Simulation summary

We ran r2SCAN+U on VP₂O₇ [P2₁] and found that its compression modulus is 71 GPa. We ran r²SCAN on SrBe3O4 [P-62c] and found that its average volume per atom is 10.2 Å³ per atom. As measured, SrBe3O4 (P-62c) has a volume of 10.21 Å³/atom (diffraction). When KGeON [Pca21] is calculated with r²SCAN, the compression modulus is 82 GPa. We ran r²SCAN on a (110) slab of Co₂GeP [P2₁/c] (nonmagnetic calculation) and found that its WF is 4.78 eV. When a (310) slab of Sm₃Au₃Bi₄ [I4̄3d] is calculated with r²SCAN, the surface energy γ is 0.82 J/m2. We ran r2SCAN+rVV10 on Hf₁₅SiO₃₂ [P1] and found that its calculated density is 9.83 g/cm³, its signed distance to the hull of all other phases (positive above) is 52 meV/atom and its atomization energy per atom is 7.86 eV per atom. We ran r²SCAN on a (112̄0) slab of MnFeAl [P6₃/mmc] (remark: perhaps lowered by a distortion) and found that its surface energy γ is 1.92 J/m2. We ran r²SCAN on Nb₂VSnH [Ama2] and found that its average volume per atom is 14.6 Å³ per atom. When a (201̄) slab of Gd₃Co₂Ge₄ [C2/m] is calculated with r²SCAN, the WF is 3.08 eV. We ran r2SCAN+rVV10 on a (0001) slab of rhombohedral As₂Te₃ and found that its ionization potential (IP) is 4.99 eV. We ran AMSET (on r2SCAN's bands) on Mg₂ZnP₂ [P3m1] and found that its electron mobility in the cell is 124.0 cm²/(V s) and its hole mobility μ_p in the solar cell is 42.1 cm²/(V s). When Cu₂Cd₃P₁₀ [R3m] is calculated with r²SCAN, the average volume per atom is 19.3 Å³ per atom. We ran r²SCAN on Pt3Si [C2/m] and found that its calculated density is 17.10 g/cm³, its signed distance to the hull of all other phases (positive above) is 72 meV/atom, its atomization energy per atom is 5.96 eV per atom and its total density of states (TDOS) at E_F is 0.16 per eV per atom. Measurements on it find a density of 17.56 g/cm³ (α, low-temperature, GePt3 type). When AgIn₃Sb₂Te₂ [P4̄m2] is calculated with r²SCAN, the net spin moment is 0.00 μB/atom. We ran r2SCAN+U on FeAs₂O₆ [P3̄1m] and found that its calculated band-gap energy is 1.87 eV. When Sc₄Fe₃Ga₁₆ [P4/mmm] is calculated with r²SCAN, the largest local moment is 1.96 μ_B, the saturation magnetization is 0.00 T, the absolute value of the spin polarization at E_F is 0.00 % and the energy gain of the FM state over the most stable alternative spin configuration is -75 meV per magnetic atom.